Compound	Symmetry	Case	Method	Remark	Volume [Å³ per atom]	experiment
calcium indium nitride (CaInN)	P4/nmm, #129	-	HSE06	-	18	-
nickel germanide (NiGe)	P2₁3, #198	-	MS1	-	13	NiGe (Pnma): volume 13.40 Å³/atom (diffraction)
hafnium titanium carbide (HfTi₂C₃)	P3̄m1, #164	-	r2SCAN	-	13	-
Ti₂NbAl₃ intermetallic	P3̄m1, #164	-	PET-OMAD-S (machine-learned potential)	-	16	-
Mo₂Ru₃Ag₂Rh intermetallic	Amm2, #38	-	r2SCAN+SOC	-	15	-
Ti₃Ni₃In₂Ga intermetallic	Amm2, #38	-	MACE-MPA-0 (machine-learned potential)	-	15	-
magnesium cadmium oxide (Mg₂CdO₃)	P3̄m1, #164	-	PBEsol	-	11	-
indium gallium arsenide (InGa₆As₇)	R3m, #160	-	PET-OMAD-S (machine-learned potential)	-	23	-
lanthanum ruthenium zinc boride (LaRuZnB₂)	I4̄m2, #119	-	mBEEF	-	15	-
BaSr2CaS4	Cmmm	-	SevenNet-l3i5 (machine-learned potential)	-	28	-
Ca2C3	Pnnm	-	vdW-DF3-opt1	-	17	-
BiBrCl₅InRb₂	P1, #1	-	HSE06	-	37	-
Mo₂S₅SeW	P3m1, #156	-	GFN1-xTB (tight binding)	doubtful: it relaxed to a cell whose proportions differ from the given one's by over 8%	18	-
Nb₂VW intermetallic	Fm3̄m, #225	-	optPBE-vdW	-	17	-
OCl2	I41/amd	-	LDA	-	18	-
Sr₂Cu intermetallic	I4/mcm, #140	-	PET-MAD-S 1.6 (machine-learned potential)	-	36	-
Ca₆S₃SeTe₂	C2, #5	-	r2SCAN	-	27	-
V₃Mo₅ intermetallic	Im3̄m, #229	-	LDA	-	14	-
LaCoAl₆ intermetallic	P4/mmm, #123	-	r2SCAN	-	19	-
strontium phosphide (SrP)	P6̄2m, #189	-	r2SCAN	-	28	volume 28.14 Å³/atom (diffraction)
barium radium telluride (BaRaTe₆)	P4̄, #81	-	r2SCAN	-	37	-
Y2H2SeS3	Pm	-	PET-OMat-S+D3(BJ) (machine-learned potential)	-	21	-
Bi₄O₄Se₃	Amm2, #38	-	SevenNet-0 (machine-learned potential)	-	20	-
BaAuZn₃ intermetallic	I4mm, #107	-	HSE06	doubtful: it relaxed to a cell whose proportions differ from the given one's by over 8%	23	-
Au3AsTe4	I-42m	+0.75% biaxial strain in the (001) plane	PET-OMAD-S (machine-learned potential)	-	30	-
As₂BGa	P3m1, #156	-	r2SCAN	-	18	-
InAl2P3	I-4m2	-	PET-OMAD-S (machine-learned potential)	-	22	-
lithium thallium aluminum selenide (Li₂TlAlSe₄)	I4̄, #82	(001) biaxial strain, ε = -2%	r2SCAN	-	25	-
KRbSeTe	P3m1, #156	-	PET-OMAD-S (machine-learned potential)	-	39	-
V₅Cr₃ intermetallic	R32, #155	-	r2SCAN	-	13	-
C₃Mo₄NTi₄	I4mm, #107	-	r2SCAN	-	12	-
Ag₂PbS₃SeSi	P1, #1	-	optPBE-vdW	-	24	-